With r2SCAN, we obtain for Cd1 Pb1 Te2 (R-3m) (under uniaxial strain of -1.2% in the [0001] direction) a strain energy of 0.641 meV/atom and a uniaxial stress (tension positive) of -0.541 GPa. Calculations on PdCo3Si2 (P-3m1) (at 3 GPa) with PBE yield a volume of 11.5 Å^3/atom. With PBE, we obtain for Cl2 Se1 Sr2 (Ibam) a conduction-band effective mass of 0.43 m_0. With r2SCAN, we obtain for C1 Si1 Zr2 (Pmc2<sub>1</sub>) (keeping the Ti<sub>2</sub>CSi lattice) an electronic density of states near the Fermi level (within about 0.2 eV) of 0.135 states/eV per atom. With optB88-vdW, we obtain for C4 Si3 W1 (P3m1) an electronic density of states near the Fermi level (within about 0.2 eV) of 0.293 states/eV per atom. With PBE+D3(BJ), we obtain for Pt1 S4 Sn1 (P2/m) a unit-cell edge length a of 5.300 Å, a lattice parameter b of 3.632 Å, a length of lattice vector c of 6.257 Å, a density ρ of 6.096 g cm⁻³, a mean nearest-neighbour (NN) spacing of 2.430 Å and a β (conventional cell) of 90.77 deg. With PBE, we obtain for Al1 Fe1 O6 Sc2 (Fm-3m) a density ρ of 4.562 g cm⁻³, a mean nearest-neighbour (NN) spacing of 1.976 Å, a unit-cell edge length a of 7.314 Å and an average distance from the Sc site to its 12 nearest neighbors of 2.586 Å. Calculations on ordered W<sub>0.5</sub>Mo<sub>0.5</sub>SeTe (P-6m2) ((0001)-plane biaxial strain: -2.25%) with SevenNet-0+D3(BJ) (machine-learned potential) yield a volume of 21.6 Å^3/atom. Calculations on TiCrN2 (P-3m1) (+1% biaxial strain in the (0001) plane) with PBEsol yield a volume of 9.0 Å^3/atom. Calculations on ordered Hf<sub>0.25</sub>Zr<sub>0.25</sub>Ti<sub>0.5</sub>Se<sub>2</sub> (P2/m) with r²SCAN+D3(BJ) (remark: doubtful: the gap is so narrow that the bands may be crossed or inverted) yield a calculated minimum direct energy gap of 0.114 eV. With r²SCAN+rVV10, we obtain for As1 Sb1 Se1 Te2 (R3m) (remark: doubtful) a direction-averaged hole mass m<sub>h</sub> (harmonic mean) of 0.378 m_0. Calculations on rutile hafnium oxide (under uniaxial strain of +1.2% in the [100] direction) with HSEsol yield a calculated minimum direct energy gap of 5.498 eV. In the lab, unstrained HfO2 (monoclinic, P21/c) shows a smallest direct gap of 5.61 eV (powder, 300 K, diffuse reflectance).